DFT results

Compound	Symmetry	System	Theory	Volume per atom [Å^3/atom]	measured
FeTiSnO6	P2	-	r2SCAN+U+rVV10	12	-
Li$_{2}$Si	P3$_{1}$21, no. 152	spin polarization neglected	r²SCAN	15	-
BaKSbO$_{4}$	P4/nmm, no. 129	-	r2SCAN+rVV10	16	-
ordered Ge$_{0.5}$Si$_{0.5}$Se$_{2}$	Pmna, no. 53	-	r2SCAN+rVV10	26	-
TiGa$_{5}$O$_{4}$	C2/m, no. 12	-	r²SCAN	14	-
Ba$_{2}$N	P$\bar{3}$m1, no. 164	-	r²SCAN	36	Ba2N (R-3m): volume 35.03 Å³/atom (293 K, diffraction)
CuTiO2	C2/m	-	r2SCAN+U	12	-
CuZr2MoN4	P1	-	r²SCAN	12	-
SnCoO$_{4}$	Pbcn, no. 60	-	r2SCAN+U+rVV10	11	-
GaMnLiF$_{6}$	P321, no. 150	-	HSE	11	-
TiPtF$_{4}$	P4/nmm, no. 129	-	r2SCAN+U	16	-
Pt$_{3}$Co	P$\bar{6}$m2, no. 187	-	r²SCAN	14	Pt3Co (Pm-3m): volume 14.06 Å³/atom (diffraction)
WSn$_{4}$SiO$_{9}$	I$\bar{4}$, no. 82	-	r²SCAN	20	-
In$_{2}$AuZr$_{2}$	Pbam, no. 55	-	r²SCAN	21	-
RhBa$_{3}$As$_{3}$	P$\bar{1}$, no. 2	spin polarization neglected	r²SCAN	29	-
Pt$_{3}$CTe	P2/m, no. 10	-	r2SCAN+rVV10	18	-